Calculated properties

We ran GGA-PBE on ZrCoCuAs [I41/amd] and found that its volume is 15 Å³ per atom. When hexagonal C$_{6}$Cd [P6/mmm, #191] is calculated with GGA-PBE, the volume is 19 Å³ per atom. We ran SevenNet-0 (machine-learned potential) on cubic Cl$_{6}$NbZr [Fm$\bar{3}$m, #225] and found that its energy of formation is -1.3 eV per atom. We ran WC on monoclinic strontium zinc tungstate [P2$_{1}$/c, #14] (+1.5% biaxial strain in the (001) plane, other dimensions held) and found that its calculated smallest direct gap is 3.161 eV. We ran GLLB-SC on monoclinic Na$_{4}$O$_{3}$Sn [Cc, #9] (-1.6% biaxial strain in the (100) plane) and found that its mean electron mass is 1.42 electron masses. We ran GGA-PBEsol on HfZrO4 [P21] (+3.6% biaxial strain in the (010) plane, other dimensions held) and found that its mean electron mass is 1.86 electron masses. When orthorhombic O$_{4}$VW [Cmmm, #65] is calculated with GGA-PBEsol, the net moment is 0.3 μB per atom. When cubic CrF$_{6}$Hf [Fm$\bar{3}$m, #225] is calculated with GGA-PBEsol, the net moment is 0.5 μB per atom. We ran GGA-PBEsol on monoclinic Hf$_{4}$SnZn [C2/m, #12] (+1.5% biaxial strain in the (001) plane) and found that its lattice constant a is 10.79 Å, its lattice constant b is 3.701 Å, its lattice constant c is 6.481 Å, its density is 12.10 g/cm³, its mean distance to the nearest neighbour is 2.934 Å and its shortest distance from Sn to its first shell of neighbours is 2.993 Å. We ran r²SCAN on monoclinic ordered In$_{2}$S$_{2.5}$Se$_{0.5}$ [C2, #5] and found that its volume is 23 Å³ per atom. When tetragonal AsFeMn [P4/nmm, #129] (+1% biaxial strain in the (001) plane) is calculated with GGA-PBEsol, the lattice constant a is 3.693 Å, the lattice constant c is 5.731 Å, the density is 7.888 g/cm³, the mean distance to the nearest neighbour is 2.371 Å, the shortest distance from Fe to its first shell of neighbours is 2.342 Å and the longest distance from Fe to its first shell of neighbours is 2.623 Å. In the lab, unstrained AsFeMn (P4/nmm) shows a = 3.743, c = 5.995 Å (diffraction). When monoclinic CoNi$_{2}$RuSi$_{8}$ [P2/m, #10] (-1% biaxial strain in the (001) plane) is calculated with PET-OMat-S (machine-learned potential), the energy relative to the unstrained cell is 1.323 meV/atom and the mean in-plane stress, positive in tension is -1.510 GPa. We ran GGA-PBE on Ge3Si7 [Cm] (+2% biaxial strain in the (100) plane) and found that its longest distance from Ge to its first shell of neighbours is 2.487 Å and its strain normal to the (100) plane is -0.918 %. We ran PET-OMAD-S (machine-learned potential) on Ag3Al5 [P4/mmm] and found that its elastic constant C44 is 12.44 GPa, its Poisson's ratio (Hill average) is 0.386, its longitudinal speed of sound in a polycrystal is 4.596 km/s, its transverse speed of sound in a polycrystal is 1.979 km/s and its elastic Debye temperature is 262.8 K. When Sc7GaN8 [C2/m] is calculated with PET-OMat-S (machine-learned potential), the lowest optical phonon at the zone centre (negative if imaginary) is 91.71 cm⁻¹. When rhombohedral zinc selenide [R3m, #160] is calculated with MACE-MPA-0 (machine-learned potential), the volume is 24 Å³ per atom. Experimentally, ZnSe (F-43m) has a volume of 22.55 Å³/atom (diffraction). When NiAs-type beryllium telluride [P6$_{3}$/mmc, #194] is calculated with GGA-PBE, the volume is 19 Å³ per atom. We ran GGA-PBE on gamma-cobalt orthosilicate and found that its net moment is 0.9 μB per atom. We ran GGA-PBE on TiNb2V3Co6 [P63mc] and found that its largest spin moment on one atom is 1.320 μB. When Sr3MgSi8 [R32] is calculated with SevenNet-0 (machine-learned potential) (remark: doubtful: it relaxed to a cell whose proportions differ from the given one's by over 8%), the energy of formation is -0.2 eV per atom. We ran DFT-LDA on TeMoO6 [P4/mmm] (at 2.5 GPa) and found that its density of states within about 0.2 eV of the Fermi level is 0.140 states/eV per atom. When trigonal B$_{2}$Ga$_{2}$N$_{3}$P [P3m1, #156] is calculated with PBE+D3(BJ), the density is 4.211 g/cm³, the mean distance to the nearest neighbour is 1.886 Å, the lattice constant a is 2.631 Å, the lattice constant c is 15.39 Å and the mean distance from the Ga site to its first shell of neighbours is 2.522 Å. We ran GGA-PBE on rhombohedral C$_{3}$Hf$_{4}$N [R$\bar{3}$m, #166] and found that its density of states within about 0.2 eV of the Fermi level is 0.152 states/eV per atom. When SrCa6Si [P4/mmm] is calculated with GGA-PBEsol, the density is 2.133 g/cm³, the mean distance to the nearest neighbour is 3.452 Å, the lattice constant a is 5.142 Å, the lattice constant c is 10.49 Å and the mean distance from the Si site to its 12 nearest neighbours is 3.472 Å.